First-principles data

Formula  Space group  System  Functional  Remark  Volume [Å³/atom]  experiment
anticotunnite GeMg2  -  -  DFT-LDA  -  19.5  -
Cu2ZnPbS4  I-42m  -  GGA-PBEsol  doubtful: it relaxed to a cell whose proportions differ from the given one's by over 8%  20.2  -
tetragonal Pt2Si  -  -1% uniaxial strain along [110]  GGA-PBEsol  -  15.2  unstrained Pt2Si (I4/mmm): volume 15.49 Å³/atom (diffraction)
ordered Ta2V3Ge0.5Si0.5  #164  -  PET-OMat-S (machine-learned potential)  -  14.9  -
AlRh7  #225  -2.25% biaxial strain in the (001) plane  GGA-PBEsol  -  13.2  -
AgCuHgSnTe4  #82  -  SevenNet-0 (machine-learned potential)  -  33.0  -
ordered Cu5Al0.5In0.5  #189  -  GGA-PBEsol  -  12.3  -
Ba3Cu6Ge2Si  #12  C2/m order with 67% unlike pairs  GGA-PBEsol  -  21.1  -
KLaO6Sn2  #123  -1.2% uniaxial strain along [100]  MACE-MPA-0 (machine-learned potential)  -  13.7  -
C2H6N10S2  P-1  -  HSE06+D3  -  10.7  -
MoN4Ru2Ti  #164  -  GGA-PBEsol  -  9.7  -
Cd6Ni2Pt  #164  -  r2SCAN meta-GGA  -  17.5  -
parascandolaite (F3KMg)  -  -  AM05  -  13.0  volume 12.70 Å³/atom (diffraction)
RbAgPtF6  P312  -  r2SCAN meta-GGA  -  19.1  -
Ba2BiN6Sc  #123  +0.8% uniaxial strain along [110]  GGA-PBEsol  -  15.8  -
GaS  #166  -  r2SCAN+D3(BJ)  -  21.5  GaS (P63/mmc): volume 21.57 Å³/atom (diffraction)